1. ordered In₀.₅Ga₀.₅S (space group P4/mmm, tetragonal): GGA-PBEsol lowest ω_opt(Γ) (< 0 if imaginary) 68.94 cm⁻¹
2. RuCo₂ (space group P3̄m1, trigonal): DFT-LDA total magnetic moment per atom 0.85 μB/atom
3. Sr₂CaO₃ (space group P3̄m1, trigonal), +2.4% biaxial strain in the (0001) plane, other dimensions held: rigid-ion Morse (force field) (remark: without LO-TO splitting) highest phonon wavenumber at q = 0 (without LO–TO splitting) 473 cm⁻¹
4. h-ScN: GGA-PBEsol (remark: doubtful) static k value 34.5 [experimental value: ScN (Fm-3m): static permittivity 29.5 (film, spectroscopic ellipsometry)]
5. LiMo3Se6 (space group P-3m1): GFN1-xTB (tight binding) (remark: doubtful: it relaxed to a cell whose proportions differ from the given one's by over 8%) lowest ω_opt(Γ) (< 0 if imaginary) 21.20 cm⁻¹
6. ordered AlSb₀.₅P₀.₅ (space group R3m, rhombohedral): GGA-PBEsol ΔH_f -0.26 eV atom⁻¹
7. Ta₆CAsN₄ (space group Pm, monoclinic): GGA-PBE density of states within about 0.4 eV of the Fermi energy 0.209 states/eV per atom
8. ordered AlP₀.₄As₀.₆ (space group I4̄m2, tetragonal), -1% uniaxial strain along [100]: HSE calculated smallest direct gap 2.240 eV
9. NbSb2 (space group C2/m), -3.6% biaxial strain in the (010) plane: PET-OMAD-S (machine-learned potential) energy relative to the unstrained structure 37.60 meV per atom, mean in-plane stress (negative in compression) -7.924 GPa
10. Sn4CuAu3 (space group P-3m1), -1% biaxial strain in the (0001) plane: PBE+D3 (remark: doubtful: it includes the strain energy of another functional's geometry) energy relative to the unstrained structure -4.039 meV per atom
11. ordered Sn₀.₁₂₅Si₀.₈₇₅ (space group P4̄3m, cubic), +1% biaxial strain in the (001) plane, other dimensions held: MACE-MPA-0 (machine-learned potential) (remark: without LO-TO splitting) highest phonon wavenumber at q = 0 (without LO–TO splitting) 411 cm⁻¹
12. hexagonal close-packed Zn: GGA-PBE lowest ω_opt(Γ) (< 0 if imaginary) 67.29 cm⁻¹
13. AlVTe₄, free-standing 2D crystal: GGA-PBEsol a-axis lattice constant 3.312 angstrom, b-axis lattice constant 6.966 angstrom, mean distance to the closest neighbouring atom 2.712 angstrom, out-of-plane distance between the outermost atoms 3.511 angstrom
14. Ru2SnSeS2 (space group Pc), +2% biaxial strain in the (010) plane: SevenNet-0+D3(BJ) (machine-learned potential) volume 17.6 A^3/atom
15. Ti₅SiN₈ (space group F4̄3m, cubic), -2% biaxial strain in the (001) plane: r²SCAN volume 10.2 A^3/atom
16. Ge₂SiN₄ (space group Pm, monoclinic), -1% uniaxial strain along [010]: PBE+D3(BJ) (remark: doubtful) m_h* (harmonic average over directions) 1.648 m_0
17. Ta₃WHfC₅ (space group Imm2, orthorhombic): GGA-PBEsol volume 11.0 A^3/atom
18. La₃FeAl₂O₉ (space group P4/mmm, tetragonal), at 8 GPa: r²SCAN (remark: doubtful: the k-mesh, or the interpolation on it, may be too coarse) total magnetic moment per atom 0.28 μB/atom
19. BaFe₂PAs (space group I4mm, tetragonal), +3.6% uniaxial strain along [110]: r²SCAN volume 18.9 A^3/atom
20. A-type Lu2O3 (space group P-3m1), +1.5% biaxial strain in the (0001) plane: PBE+D3 volume 13.0 A^3/atom [experimental value: unstrained Lu2O3 (I213): volume 13.94 Å³/atom (diffraction)]
21. KLaTi₂O₆ (space group Amm2, orthorhombic), -2% uniaxial strain along [100]: GGA-PBEsol volume 11.7 A^3/atom
22. LiAg₄Sb₂ (space group R3̄m, rhombohedral): PET-MAD-S 1.6 (machine-learned potential) volume 20.4 A^3/atom
23. CaHF (space group F4̄3m, cubic): GGA-PBEsol static k value 8.6
24. BaCaMn₂O₆ (space group P4/mmm, tetragonal): GGA-PBE (remark: not the ground state) maximum site-projected spin moment 2.677 Bohr magnetons
25. HgMg₂SeTe₂ (space group P3m1, trigonal), +2.4% biaxial strain in the (0001) plane: r²SCAN calculated smallest direct gap 0.888 eV
26. TiCo₂Al (space group P4/mmm, tetragonal), -1.5% uniaxial strain along [001]: RPBE density of states within about 0.2 eV of the Fermi energy 0.412 states/eV per atom, mean magnitude of the group velocity on the Fermi surface 3.369 10⁵ m/s, spin polarization ratio near the Fermi energy 64.38 %, maximum site-projected spin moment 0.596 Bohr magnetons [experimental value: unstrained TiCo2Al (Fm-3m): ordered moment 0.35 μB (for Co)]
27. Sn3Si5C4Ge4 (space group P3m1), at 5 GPa: r²SCAN density of states within about 0.4 eV of the Fermi energy 0.136 states/eV per atom
28. In₇P₃Sb₄ (space group Imm2, orthorhombic), +1% uniaxial strain along [100]: GGA-PBE calculated band gap E_g 0.00 eV
29. In2SbAs (space group P-4m2), +3% uniaxial strain along [001]: r²SCAN energy relative to the unstrained structure 4.043 meV per atom, uniaxial stress σ (positive in tension) 1.404 GPa
30. Zr₂O₃Te (space group Pmm2, orthorhombic): SevenNet-0+D3(BJ) (machine-learned potential) lowest ω_opt(Γ) (< 0 if imaginary) 19.31 cm⁻¹
31. AlCu (space group P-6m2), +2% uniaxial strain along [1-100]: GGA-PBEsol volume 13.4 A^3/atom [experimental value: unstrained AlCu (C2/m): volume 14.03 Å³/atom (diffraction)]
32. cubic K₃Sb, at 0.5 GPa: MACE-MPA-0 (machine-learned potential) (remark: without LO-TO splitting) highest phonon wavenumber at q = 0 (without LO–TO splitting) 130 cm⁻¹